DFT results

VTaNbN3 (vanadium tantalum niobium nitride) (P3m1), at p = 12 GPa by GGA-PBEsol => average volume per atom 9.5 Å3/atom
NbAlMo6 (P4/mmm), +4.5% biaxial strain in the (001) plane, other dimensions held by r2SCAN meta-GGA => DOS within ~0.2 eV of EF 0.972 states/eV per atom, strain energy 92.60 meV atom⁻¹, average in-plane stress (tensile positive) 19.25 GPa
intermetallic Ti2Pd3Au4 (C2/m), at the lattice parameters of Hf2Pd3Au4 by HISS+SOC => DOS within ~0.2 eV of EF 0.302 states/eV per atom
intermetallic Au2CuSn (R3m) by SevenNet-0 (machine-learned potential) (remark: without LO-TO splitting) => top zone-centre optical mode 171 1/cm
Kr (P63/mmc), at 1.5 GPa by DFT-LDA => calculated E_gap 6.99 eV [experimental value: Kr (Fm-3m) at ambient pressure: optical gap 10.17 eV (n=1 exciton in vacuum-ultraviolet absorption)]
intermetallic Mg6Pd2AlGa (Pmm2), -0.5% strain applied along the [010] axis by HSE12s => calculated E_gap 0.00 eV
Na3NO3Se (R3c) by GGA-PBEsol (remark: doubtful) => directionally averaged hole effective mass (harmonic mean) 6.082 m_e
TiPdNi4 (F-43m), +1.2% uniaxial strain along [001] by PET-OMat-S (machine-learned potential) => strain energy 1.167 meV atom⁻¹, applied uniaxial stress (σ > 0 for tension) 2.522 GPa
La2Pt4InPb3 (P-4m2), on the lattice of La2Pt4InSn3 by r2SCAN meta-GGA => reflectance at 589 nm 51.36 %, RI at 589 nm 2.670, imaginary refractive index (589 nm) 2.913, RI at 193 nm 1.564, imaginary refractive index (193 nm) 1.970
intermetallic V5Pd (C2/m), (001) in-plane biaxial strain of -1.5% by r2SCAN meta-GGA => DOS within ~0.2 eV of EF 0.819 states/eV per atom, strain energy 6.046 meV atom⁻¹, average in-plane stress (tensile positive) -4.960 GPa
BaYFe2O5 (P4/mmm) by HSE06 hybrid DFT (remark: not the ground state) => DOS within ~0.2 eV of EF 0.064 states/eV per atom, spin polarization around the Fermi energy -100 %, highest spin moment of any atom 3.925 μ_B
intermetallic ZrPdCuIn (F-43m) by PET-OMat-S (machine-learned potential) (remark: without LO-TO splitting) => top zone-centre optical mode 170 1/cm
C8H10N14O4 (P-1), biaxially strained by +2% in the (001) plane, cell otherwise fixed by r2SCAN+D3(BJ) => directionally averaged hole effective mass (harmonic mean) 2.138 m_e, strain energy 0.784 meV atom⁻¹, average in-plane stress (tensile positive) 0.602 GPa
ErCoC (P42/mmc), +0.8% uniaxial strain along [100] by PBEsol+DMFT (remark: 4f levels left out) => calculated E_gap 0.00 eV
Ag5Al2 (I4/mmm), at 5 GPa by r2SCAN meta-GGA (remark: doubtful: the k-mesh, or the interpolation on it, may be too coarse) => a-axis lattice constant 3.142 angstrom, unit-cell edge length c 22.46 angstrom
ReSn3S2Se6 (P3m1) by rev-vdW-DF2 => formation energy per atom -0.26 eV/atom